{"compound": "Sc4P2SbAsO16", "space_group": "Immm", "system": "under uniaxial strain of +2.4% in the [010] direction", "method": "CAM-B3LYP", "threshold energy for strong absorption (10 per micrometer) [eV]": 8.840, "589 nm reflectivity [%]": 7.894, "real refractive index (589 nm)": 1.782, "k at 589 nm": 0.000, "real refractive index (193 nm)": 1.958, "k at 193 nm": 0.003}
{"compound": "AlCsSe2", "space_group": "Immm", "system": "at 8 gigapascals", "method": "revTPSS", "threshold energy for strong absorption (10 per micrometer) [eV]": 3.709, "589 nm reflectivity [%]": 19.12, "real refractive index (589 nm)": 2.554, "k at 589 nm": 0.000, "real refractive index (193 nm)": 2.588, "k at 193 nm": 2.090}
{"compound": "Cs2MgSiTeSe3", "space_group": "Cm", "method": "r²SCANh", "threshold energy for strong absorption (10 per micrometer) [eV]": 4.057, "589 nm reflectivity [%]": 16.08, "real refractive index (589 nm)": 2.339, "k at 589 nm": 0.000, "real refractive index (193 nm)": 2.548, "k at 193 nm": 1.722}
{"compound": "PbCO3", "space_group": "Pmmn", "method": "r²SCANh", "threshold energy for strong absorption (10 per micrometer) [eV]": 5.237, "589 nm reflectivity [%]": 12.25, "real refractive index (589 nm)": 2.077, "k at 589 nm": 0.000, "real refractive index (193 nm)": 2.762, "k at 193 nm": 0.801, "observed": "PbCO3 (cerussite, Pnma): refractive index = 2.08 (at 589 nm, single listed value)"}
{"compound": "K2NiF4-type calcium orthogermanate", "method": "MS0", "threshold energy for strong absorption (10 per micrometer) [eV]": 5.191, "589 nm reflectivity [%]": 10.18, "real refractive index (589 nm)": 1.937, "k at 589 nm": 0.000, "real refractive index (193 nm)": 2.455, "k at 193 nm": 0.381}
{"compound": "GaCd2AgO4", "space_group": "C2", "method": "hybrid DFT (HSE06)", "threshold energy for strong absorption (10 per micrometer) [eV]": 1.449, "589 nm reflectivity [%]": 14.96, "real refractive index (589 nm)": 2.103, "k at 589 nm": 0.512, "real refractive index (193 nm)": 1.922, "k at 193 nm": 0.551}
{"compound": "HSbS2", "space_group": "C2/m", "method": "SCAN", "threshold energy for strong absorption (10 per micrometer) [eV]": 2.485, "589 nm reflectivity [%]": 31.11, "real refractive index (589 nm)": 3.498, "k at 589 nm": 0.280, "real refractive index (193 nm)": 1.264, "k at 193 nm": 1.677}
{"compound": "H4GeNBr3", "space_group": "R3", "method": "HSE06+D3", "threshold energy for strong absorption (10 per micrometer) [eV]": 3.552, "589 nm reflectivity [%]": 11.19, "real refractive index (589 nm)": 2.005, "k at 589 nm": 0.000, "real refractive index (193 nm)": 1.909, "k at 193 nm": 0.624}
{"compound": "Ni2In-type strontium fluoride", "system": "at 3 gigapascals", "method": "DFT (r2SCAN)", "threshold energy for strong absorption (10 per micrometer) [eV]": 8.408, "589 nm reflectivity [%]": 4.911, "real refractive index (589 nm)": 1.569, "k at 589 nm": 0.000, "real refractive index (193 nm)": 1.696, "k at 193 nm": 0.000, "observed": "SrF2 (C1, Fm-3m) at ambient pressure: refractive index = 1.442 (at 589 nm)"}
{"compound": "γ-tellurium dioxide", "space_group": "P2_12_12_1", "system": "under uniaxial strain of -1% in the [001] direction", "method": "DFT (r2SCAN)", "threshold energy for strong absorption (10 per micrometer) [eV]": 3.859, "589 nm reflectivity [%]": 15.45, "real refractive index (589 nm)": 2.295, "k at 589 nm": 0.000, "real refractive index (193 nm)": 2.232, "k at 193 nm": 1.327, "observed": "unstrained TeO2 (P41212): refractive index = 2.26 (at 633 nm)"}
{"compound": "HfPbLa2O6", "space_group": "R3", "method": "r²SCANh", "threshold energy for strong absorption (10 per micrometer) [eV]": 4.300, "589 nm reflectivity [%]": 13.79, "real refractive index (589 nm)": 2.182, "k at 589 nm": 0.000, "real refractive index (193 nm)": 2.841, "k at 193 nm": 0.953}
{"compound": "SnCdCl6", "space_group": "R-3", "method": "DFT (r2SCAN)", "threshold energy for strong absorption (10 per micrometer) [eV]": 3.311, "589 nm reflectivity [%]": 12.48, "real refractive index (589 nm)": 2.093, "k at 589 nm": 0.000, "real refractive index (193 nm)": 2.299, "k at 193 nm": 0.847}
{"compound": "Pb2Cd2Se3Te", "space_group": "P3m1", "system": "lattice fixed to that of Cd2Hg2Se3Te", "method": "hybrid DFT (HSE06)", "threshold energy for strong absorption (10 per micrometer) [eV]": 2.300, "589 nm reflectivity [%]": 29.81, "real refractive index (589 nm)": 3.404, "k at 589 nm": 0.048, "real refractive index (193 nm)": 1.830, "k at 193 nm": 2.199}
{"compound": "CdAu2SiSe4", "space_group": "Pmn2_1", "method": "hybrid DFT (HSE06)", "threshold energy for strong absorption (10 per micrometer) [eV]": 3.009, "589 nm reflectivity [%]": 25.52, "real refractive index (589 nm)": 3.041, "k at 589 nm": 0.014, "real refractive index (193 nm)": 2.069, "k at 193 nm": 1.825}
{"compound": "Pb4ZnSeTe4", "space_group": "I4/mmm", "method": "DFT (r2SCAN)", "threshold energy for strong absorption (10 per micrometer) [eV]": 1.464, "589 nm reflectivity [%]": 57.06, "real refractive index (589 nm)": 5.558, "k at 589 nm": 2.961, "real refractive index (193 nm)": 1.222, "k at 193 nm": 1.350}
{"compound": "Bi2Ca5O2", "space_group": "P4/mmm", "system": "under biaxial strain of +3.6% in the (001) plane", "method": "RS-DDH", "threshold energy for strong absorption (10 per micrometer) [eV]": 2.034, "589 nm reflectivity [%]": 30.27, "real refractive index (589 nm)": 3.348, "k at 589 nm": 0.550, "real refractive index (193 nm)": 1.238, "k at 193 nm": 1.749}
{"compound": "Zr2HfS3Se3", "space_group": "R3", "method": "rev-vdW-DF2", "threshold energy for strong absorption (10 per micrometer) [eV]": 1.438, "589 nm reflectivity [%]": 50.40, "real refractive index (589 nm)": 3.252, "k at 589 nm": 2.854, "real refractive index (193 nm)": 1.579, "k at 193 nm": 1.859}
{"compound": "silver gallium telluride", "space_group": "P-4m2", "method": "hybrid DFT (HSE06)", "threshold energy for strong absorption (10 per micrometer) [eV]": 1.893, "589 nm reflectivity [%]": 26.98, "real refractive index (589 nm)": 3.040, "k at 589 nm": 0.576, "real refractive index (193 nm)": 1.907, "k at 193 nm": 2.345, "observed": "AgGaTe2 (I-42d): refractive index = 3 (infrared refractive index)"}
{"compound": "Au2ZnSiS2Te2", "space_group": "C2", "method": "DFT (r2SCAN)", "threshold energy for strong absorption (10 per micrometer) [eV]": 2.173, "589 nm reflectivity [%]": 34.09, "real refractive index (589 nm)": 3.773, "k at 589 nm": 0.344, "real refractive index (193 nm)": 1.760, "k at 193 nm": 1.899}
{"compound": "Ba5Sb2OSe", "space_group": "P4/mmm", "method": "DFT-PBEsol", "threshold energy for strong absorption (10 per micrometer) [eV]": 1.421, "589 nm reflectivity [%]": 31.46, "real refractive index (589 nm)": 2.956, "k at 589 nm": 1.265, "real refractive index (193 nm)": 1.050, "k at 193 nm": 1.633}
{"compound": "ε-bismuth(III) oxide", "system": "under uniaxial strain of +2% in the [100] direction", "method": "DD-RSH-CAM", "threshold energy for strong absorption (10 per micrometer) [eV]": 4.630, "589 nm reflectivity [%]": 14.38, "real refractive index (589 nm)": 2.222, "k at 589 nm": 0.000, "real refractive index (193 nm)": 2.619, "k at 193 nm": 1.312, "observed": "unstrained Bi2O3 (monoclinic, P21/c): refractive index = 2.45 (at 589 nm, only one index listed)"}
{"compound": "MgSn2O3", "space_group": "Pmn2_1", "system": "under biaxial strain of +2% in the (001) plane", "method": "DFT-PBEsol", "threshold energy for strong absorption (10 per micrometer) [eV]": 1.491, "589 nm reflectivity [%]": 28.27, "k at 589 nm": 0.781, "real refractive index (193 nm)": 1.545, "k at 193 nm": 1.100}
{"compound": "chalcopyrite CuBSe2", "method": "hybrid DFT (HSE06)", "threshold energy for strong absorption (10 per micrometer) [eV]": 3.650, "589 nm reflectivity [%]": 23.07, "real refractive index (589 nm)": 2.848, "k at 589 nm": 0.000, "real refractive index (193 nm)": 2.104, "k at 193 nm": 1.838}
{"compound": "Mo4ZrHfO16", "space_group": "C2", "system": "under biaxial strain of +1% in the (001) plane", "method": "DFT-PBEsol", "threshold energy for strong absorption (10 per micrometer) [eV]": 3.330, "real refractive index (589 nm)": 2.590, "k at 589 nm": 0.000, "real refractive index (193 nm)": 2.144}